First-principles data

| crystal | space group | case | expt. | method | remark | result |
|---|---|---|---|---|---|---|
| Nb2Mn3Al (10-10) | P6_3/mmc | 4.2 Å film | - | r²SCAN | - | computed bandgap energy 0.00 eV |
| NaAlSe2 | C2/m | - | - | r²SCAN | - | lattice parameter along the a axis 6.413 angstrom; b 13.70 angstrom; unit-cell edge length c 6.209 angstrom |
| Ta2VRu5 | Pbam | neutral Ta-on-vanadium antisite (Ta_V), 32-atom cell | - | HSE06 | - | N(E) within ~0.4 eV of EF 0.313 states/eV per atom |
| MgZnSe2 | Cm | neutral Mg vacancy (site 2 of 4), 32-atom cell | - | revM11 | - | net magnetic moment of the simulation cell (spin only) 2 μB; max. atomic spin moment ms 0.504 μB |
| PtAg5 | P-62m | (10-10) surface, 17.0 Å film | - | HSE06 | - | computed bandgap energy 0.00 eV |
| InGeS3 | C2/m | nanosheet, 2 layers | - | HISS | - | IP 6.38 eV |
| TiNbO4 (110) | I4_1md | 9.4 Å film | - | LDA | - | conduction band minimum below the vacuum level 4.93 eV |
| NpO2F2 | R-3m | - | - | r2SCAN+D3(BJ) | - | mean atomic volume 15.5 Å3/atom |
| ordered Hf2Sn0.5Ge0.5 (101) | P4/mcc | 8.4 Å film | - | HSE06 | - | N(E) within ~0.2 eV of EF 0.464 states/eV per atom |
| UOS | P4/nmm | - | ordered moment = 1.9 μB (for U, neutron diffraction) | PBEsol+SOC | - | max. atomic spin moment ms 1.491 μB; max. abs. orbital moment on a single atom 2.004 μB |
| Ca3PBr3 | Pm-3m | - | - | LAK | - | formation enthalpy -2.11 eV/atom |
| Co5Si (110) | P4/mmm | 7.3 Å film | - | r²SCAN | - | N(E) within ~0.2 eV of EF 0.735 states/eV per atom; spin polarization P close to the Fermi level -54.89 %; max. atomic spin moment ms 1.990 μB |
| SnO2 | Pnma | - | SnO2 (tetragonal, P42/mnm): formation enthalpy = -580.7 kJ/mol (298 K) | r2SCAN+D3(BJ) | doubtful: it includes the strain energy of another functional's geometry | formation enthalpy -1.88 eV/atom |
| PtNi3 | C2/m | - | - | MACE-MPA-0 (machine-learned potential) | - | mean atomic volume 12.3 Å3/atom |
| Ta4GaGeC2 | P-6m2 | (11-20) surface, 4.7 Å film | - | HSE06 | doubtful: it includes the strain energy of another functional's geometry | surface formation energy 2.55 J m-2 |
| Al4NP2As | Pmm2 | In substituting for Al (site 2 of 4), 1 in 16 | - | r2SCAN0 | - | computed widest gap in the density of states around EF 2.332 eV; computed energy separation between the highest filled and lowest empty states 2.332 eV |
| AgZnPO4 (100) | I-4 | 10.2 Å film | - | SCAN+rVV10 | - | conduction band minimum below the vacuum level 4.78 eV |
| NbIrIn | P-62m | - | - | PET-OMat-S (machine-learned potential) | - | Voigt–Reuss–Hill shear modulus 68.14 GPa; E_VRH 181.7 GPa; single-crystal elastic constant C11 286.2 GPa; single-crystal elastic constant C12 173.2 GPa; single-crystal elastic constant C13 106.7 GPa; single-crystal elastic constant C33 292.2 GPa |
| Ba2Cu4Zn5 | C2/m | - | - | SevenNet-l3i5 (machine-learned potential) | - | formation enthalpy -0.12 eV/atom |
| Ti2Pt2InBi | I-42d | - | - | r²SCAN | - | mean atomic volume 20.5 Å3/atom |
| beta-WB | Cmcm | (100) surface, 9.5 Å film | bulk WB (Cmcm): band gap = 0 eV (a metal, no gap) | HSE06 | - | computed bandgap energy 0.00 eV |
| CuAgO2 | I4_122 | - | - | r²SCAN | - | crystal density 6.718 g/cm³; mean nearest-neighbour distance 1.971 angstrom; lattice parameter along the a axis 4.404 angstrom; unit-cell edge length c 10.37 angstrom; Ag–neighbour distance averaged over the 4 closest atoms 2.166 angstrom; Cu–neighbour distance averaged over the 4 closest atoms 1.906 angstrom |
| CuAuAg7 | P312 | - | - | HSE06 | - | mean atomic volume 17.1 Å3/atom |
| Sr3LaMgIn3 | R3m | - | - | PET-MAD-S 1.6 (machine-learned potential) | - | transverse elastic wave velocity in the polycrystal 1.964 km/s; elastic Debye temperature θD 202.7 K |